| Crystal | Space group | Theory | Remark | Formation energy from the elements [eV per atom] | measured |
|---|---|---|---|---|---|
| MgSe2Zn | No. 8 | PBE+D4 | - | -0.92 | - |
| As2BGa | No. 156 | DFT (PBEsol) | - | 0.04 | - |
| GePd4Si | No. 187 | DFT (PBE) | - | -0.44 | - |
| STe4Zn5 | No. 160 | DFT-LDA | - | -0.32 | - |
| NiPdSn2 | No. 31 | MACE-MPA-0 (machine-learned potential) | - | -0.33 | - |
| ZrPbSi3Ge5 | P1 | DFT (PBEsol) | - | 0.12 | - |
| O4SbSc | No. 82 | DFT (PBEsol) | - | -2.09 | - |
| CoO4V | No. 65 | DFT (PBE) | - | -1.76 | - |
| AsGaInP | No. 156 | r2SCAN meta-GGA | doubtful: it includes the strain energy of another functional's geometry | -0.39 | - |
| NiPdSi | No. 38 | revPBE | doubtful: it includes the strain energy of another functional's geometry | -0.50 | - |
| Ti2PtPdSi4 | Pm | WC | - | -0.53 | - |
| NaBr | Pm-3m | r2SCAN meta-GGA | - | -1.74 | NaBr (cubic, Fm-3m): formation enthalpy = -361 kJ/mol (298 K) |
| AsFe4P | No. 99 | SevenNet-0 (machine-learned potential) | - | -0.32 | - |
| SrCaRu2O6 | Imm2 | vdW-DF-C09 | doubtful: it includes the strain energy of another functional's geometry | -2.14 | - |
| Ba2BiNbO6 | No. 123 | AM05 | doubtful: it includes the strain energy of another functional's geometry | -2.29 | - |
| Ag3Ba2LaO6 | No. 123 | r²SCAN+rVV10 | doubtful: it includes the strain energy of another functional's geometry | -1.87 | - |
| Ag2PbSi | No. 194 | MACE-MPA-0 (machine-learned potential) | - | 0.53 | - |
| InGa3Al3N7 | Cm | PET-OMAD-S (machine-learned potential) | - | -0.87 | - |
| Bi8Te9 | No. 166 | PBE+D3(BJ) | - | -0.21 | formation enthalpy = -286.9 kJ/mol (powder, 298 K, EMF of concentration cells) |
| O8PbSi2W | No. 6 | DFT (PBE) | - | -2.01 | - |
| Cu2Cd3Sn3O8 | P4mm | PBE+D3(BJ) | - | -0.85 | - |
| LaNaO6Zr2 | No. 225 | MACE-MPA-0 (machine-learned potential) | - | -3.16 | - |
| CuAu-ordered GaInSb2 | - | DFT (PBE) | - | -0.13 | - |
| S6Se2Sn3Zr | No. 8 | MACE-MPA-0 (machine-learned potential) | - | -0.63 | - |